Calculated properties

PBEsol predicts that a (001) slab of austenite (Fe) (3.5 Å film) (remark: not the ground state) has a work function of 4.53 eV. In the lab, Fe (γ, Fm-3m) shows a work function of 4.68 eV (flagged relatively uncertain, photoemission).
PBE predicts that a slab model of the (101̄0) surface of ordered Ta₀.₅Nb₀.₅C (about 8 Å thick) has a work function of 4.60 eV.
PBEsol predicts that the (100) surface of MgAl2 (Cmcm) (8.3 Å film) has a work function of 4.09 eV.
optB88-vdW gives tetragonal C1 N1 Ti2(110) surface (P4/mmm, #123) (10.7 Å film) a work function of 3.80 eV.
PBEsol predicts that corundum-type Ti₂O₃(0001) surface (R3̄c, #167) (4.6 Å film) has a work function of 3.35 eV. Experimentally, Ti2O3 (R-3c) has a work function of 3.9 eV (single crystal, (10-12) face, UHV cleaved).
PBEsol predicts that tetragonal Cu2 Sb2 Sr1(100) surface (P4/nmm, #129) (4.5 Å film) has a work function of 3.94 eV.
PBEsol gives orthorhombic Ta1 W1(100) surface (Cmmm, #65) (12.8 Å film) a work function of 4.08 eV.
PBEsol gives orthorhombic Pd1 Pt1 Zn2(001) surface (Cmcm, #63) (4.0 Å film) a work function of 4.72 eV.
PBE predicts that pyrite-type PdSe₂(001) surface (9.4 Å film) has a work function of 4.85 eV. In experiments on PdSe2 (puckered pentagonal layered, Pbca), the work function is 4.88 eV (film, 20 layers, Kelvin probe force microscopy).
LDA predicts that cubic Ge1 Pb1(110) surface (F4̄3m, #216) (13.7 Å film) has a work function of 4.52 eV.
PBEsol predicts that hexagonal Al1 N1 Zr2(101̄0) surface (P6₃/mmc, #194) (14.1 Å film) has a work function of 3.27 eV.
PBE gives rhombohedral Ni1 Pd1(101̄0) surface (R3̄m, #166) (6.2 Å film) a work function of 4.88 eV.
PBE gives rhombohedral N1 O1 Sc1 V1(112̄0) surface (R3m, #160) (4.5 Å film) (remark: doubtful) a work function of 2.40 eV.
LDA predicts that cubic Al1 Mo1 Ti2(110) surface (Fm3̄m, #225) (6.7 Å film) has a work function of 4.73 eV.
PBEsol gives cubic Ba1 Pt1 Si1(001) surface (P2₁3, #198) (9.9 Å film) a work function of 3.07 eV.
PBE+D3(BJ) gives a two-dimensional structure of monoclinic Hf1 S4 V1 (C2/m, #12) (2 layers) a work function of 5.84 eV.